| Formula | Space group | Case | Theory | Remark | Highest zone-center phonon frequency [cm⁻¹] | observed |
|---|---|---|---|---|---|---|
| rutile-type SiO2 | - | +2.4% shear deformation between [100] and [001] | LDA | without LO-TO splitting | 944 | unstrained SiO2 (rutile (stishovite), P42/mnm): highest zone-centre phonon 967 cm⁻¹ (Raman scattering) |
| L10 FePd | P4/mmm | - | SevenNet-l3i5 (machine-learned potential) | without LO-TO splitting | 134 | - |
| hexagonal diamond Si | P63/mmc, No. 194 | - | revPBE | without LO-TO splitting | 495 | highest zone-centre phonon 516 cm⁻¹ (4-layer polytype, powder, Raman at room temperature) |
| In2GeSiO7 | Cm, No. 8 | - | SevenNet-l3i5+D3(BJ) (machine-learned potential) | without LO-TO splitting | 1043 | - |